formula, space group, system, measured, theory, remark, result
Ba₄MgAl, No. 123, in the unit cell of Ba₄MgIn, -, DFT (r2SCAN), without LO-TO splitting, highest phonon wavenumber at q = 0 (without LO–TO splitting) 160 cm-1
Sc6Ga2N, Fm-3m, +0.5% biaxial strain in the (001) plane, -, OFR2, -, electronic density of states near the Fermi level (within about 0.2 eV) 0.939 states/eV per atom
BaMg₃La₂, No. 123, "uniaxially strained by -4.5% along [110], zero transverse strain", -, DFT (r2SCAN), -, "electronic density of states near the Fermi level (within about 0.2 eV) 0.883 states/eV per atom; energy difference ΔE with respect to the unstrained lattice 13.93 meV per atom; uniaxial stress (+ tensile, − compressive) -2.943 GPa"
AlB2-type zirconium diboride, -, uniaxial [11̄00] strain of -1.6%, -, DFT (r2SCAN), -, average lateral strain 0.241 %
Zn2SeTe, P3m1, -, -, r2SCAN+SOC, -, average volume per atom 26 Å³/atom
LaLiSTe, R-3m, -, -, DFT (PBEsol), -, lowest zone-center optical phonon frequency (negative if imaginary) 51.49 cm-1; one-third of the trace of the high-frequency dielectric tensor 6.835; orientationally averaged refractive index in the long-wavelength limit 2.614; ne − no -0.044
MgLu₂HfO₆, No. 148, -, -, DFT (PBEsol), -, single-crystal elastic constant C33 125.6 GPa; single-crystal elastic constant C44 44.99 GPa; polycrystalline Poisson's ratio ν (Hill average) 0.245; isotropic aggregate VP 4.901 km/s; transverse sound velocity vt of the polycrystalline aggregate 2.848 km/s; Debye temperature ΘD from the average sound velocity 405.7 K
Mn₂FeMoO₆, No. 146, -, "ordered moment = 3.8 μB (for Mn, 10 K, powder neutron diffraction)", DFT (r2SCAN), doubtful, single-crystal elastic constant C44 65.82 GPa; maximum site-projected spin moment 4.022 Bohr magnetons; polycrystalline Poisson's ratio ν (Hill average) 0.363; isotropic aggregate VP 6.900 km/s; transverse sound velocity vt of the polycrystalline aggregate 3.204 km/s; Debye temperature ΘD from the average sound velocity 491.4 K
GeSi7, Pmm2, +2% uniaxial strain along [001], -, GLLB-SC, -, calculated direct band gap 1.115 eV
CaNiAlSi2, I-4m2, -, -, hybrid DFT (HSE06), -, single-crystal elastic constant C33 224.0 GPa; single-crystal elastic constant C44 72.79 GPa; polycrystalline Poisson's ratio ν (Hill average) 0.237; isotropic aggregate VP 7.123 km/s; transverse sound velocity vt of the polycrystalline aggregate 4.182 km/s; Debye temperature ΘD from the average sound velocity 543.0 K
vacancy-ordered double perovskite rubidium hexachloroplatinate(IV), -, -, volume = 26.81 Å³/atom (diffraction), DFT (PBEsol), -, average volume per atom 27 Å³/atom
SrMn₂F₆, No. 162, -, -, BEEF-vdW, -, maximum site-projected spin moment 4.603 Bohr magnetons